Computed values

Task: estimate the MACE-MPA-0 (machine-learned potential) result for WCrO6 in P4/mmm (remark: without LO-TO splitting).
Answer: highest zone-center phonon 719 cm-1

Q: What does LDA give for Cu<sub>4</sub>In<sub>3</sub>AlO<sub>8</sub> (copper indium aluminum oxide) in C2/m?
A: The volume is 12.5 Å³/atom.

Task: estimate the PBE+D3(BJ) result for KYTiTaO6 in P4mm.
Answer: density of states within about 0.2 eV of the Fermi level 0.281 states/eV per atom

Task: estimate the MACE-MPA-0 (machine-learned potential) result for Ni<sub>3</sub>Pd<sub>3</sub>Sb<sub>2</sub> (nickel palladium antimonide) in I-4m2.
Answer: formation energy -0.24 eV/atom

Q: What does PBEsol give for Fe<sub>2</sub>PtNi intermetallic in Pmmm (-1.2% [010] uniaxial strain)?
A: The lattice constant a is 2.619 Å, the lattice constant b is 3.574 Å, the lattice constant c is 5.171 Å, the density is 12.54 g/cm³, the mean distance to the nearest neighbour is 2.478 Å and the shortest distance from Pt to its first shell of neighbours is 2.586 Å.

Q: What does GW (G₀W₀@PBE) give for wurtzite ZnS in P6<sub>3</sub>mc?
A: The computed smallest direct gap is 3.183 eV.
When it is measured, the band gap is 3.91 eV (2H, 2 K, gap at Gamma).

Q: What does PBEsol give for BaPbSn2O6 in P4/mmm?
A: The density is 8.183 g/cm³, the mean distance to the nearest neighbour is 2.213 Å, the lattice constant a is 4.099 Å, the lattice constant c is 8.189 Å and the mean distance from the Sn site to its 6 nearest neighbours is 2.049 Å.

Task: estimate the LDA result for Mn2SSe in C2/m (-0.8% uniaxial strain along [001]).
Answer: magnetic moment 0.00 μB/atom

Q: What does PBEsol give for KCsGe<sub>2</sub>Br<sub>6</sub> in Pm (-1% [100] uniaxial strain)?
A: The energy relative to the unstrained cell is 0.165 meV/atom and the uniaxial stress, positive in tension is -0.132 GPa.

Q: What does PBEsol give for BaTi<sub>2</sub>HfO<sub>6</sub> (barium titanium hafnium oxide) in R32?
A: The formation energy is -3.00 eV/atom.

Q: What does PBE+D4 give for ordered Mg<sub>0.5</sub>Zn<sub>0.5</sub>O in R-3m?
A: The volume is 9.8 Å³/atom.

Task: estimate the PBE+D3(BJ) result for Bi<sub>5</sub>SbSe<sub>6</sub> in P3m1.
Answer: density 7.891 g/cm³, mean distance to the nearest neighbour 2.923 Å, lattice constant a 4.191 Å, lattice constant c 22.69 Å and mean distance from the Se site to its first shell of neighbours 3.052 Å

Task: estimate the revTPSS result for rutile-type IrO<sub>2</sub> (-4.5% [001] uniaxial strain).
Answer: density of states within about 0.2 eV of the Fermi level 0.477 states/eV per atom

Q: What does PBEsol+D3 give for S in P3<sub>1</sub>21?
A: The electron effective mass is 1.12 m_e.

Task: estimate the PBE+D3 result for Bi<sub>2</sub>O<sub>2</sub>Se in I4/mmm.
Answer: formation energy -0.99 eV/atom
In experiments on Bi2O2Se (I4/mmm), the formation enthalpy is -438 kJ/mol (give or take 0.035, at 298 K, from decomposition pressures).

Task: estimate the SevenNet-0 (machine-learned potential) result for Sr<sub>2</sub>HfZrO<sub>6</sub> (strontium hafnium zirconium oxide) in Amm2 (remark: without LO-TO splitting).
Answer: highest zone-center phonon 764 cm-1

Q: What does GW (G₀W₀@PBEsol) give for SnSSe in P3m1 (in the ZrSSe lattice)?
A: The computed band gap is 1.22 eV.
When SnSSe (alloy, P-3m1) is measured, the band gap is 1.59 eV (nanostructure, diffuse reflectance).

Q: What does PBE+D3(BJ) give for Ge5S3Se7 in Cm?
A: The density of states within about 0.4 eV of the Fermi level is 0.235 states/eV per atom.

Task: estimate the PET-OMat-S+D3(BJ) (machine-learned potential) result for CsPt<sub>2</sub>Te<sub>3</sub> (cesium platinum telluride) in R-3m.
Answer: shear modulus (Hill average) 13.14 GPa, Young's modulus (Hill average) 33.42 GPa, elastic constant C11 65.97 GPa, elastic constant C12 22.56 GPa, elastic constant C13 14.32 GPa and elastic constant C33 21.99 GPa

Task: estimate the SevenNet-l3i5 (machine-learned potential) result for PtCrO<sub>2</sub> (platinum chromium oxide) in C2/m ([001] axis strained by +3%, remaining dimensions unchanged) (remark: doubtful).
Answer: energy relative to the unstrained cell 13.20 meV/atom and uniaxial stress, positive in tension 12.52 GPa

Q: What does vdW-DF-C09 give for Ni<sub>2</sub>Ti<sub>2</sub>GeSi in Pmn2<sub>1</sub> (remark: doubtful: it includes the strain energy of another functional's geometry)?
A: The formation energy is -0.81 eV/atom.

Q: What does PBE give for ZnGeSi2P4 in I-4?
A: The volume is 20.1 Å³/atom.

Task: estimate the PET-OMat-S (machine-learned potential) result for hexagonal Lu<sub>2</sub>O<sub>3</sub> (biaxial ε<sub>∥</sub> = +0.75%, (0001) plane) (remark: without LO-TO splitting).
Answer: highest zone-center phonon 515 cm-1
When unstrained Lu2O3 (Ia-3) is measured, the highest zone-centre phonon is 612 cm⁻¹ (Raman).

Task: estimate the PBE result for SbFeO<sub>3</sub> in R3c.
Answer: computed smallest direct gap 0.958 eV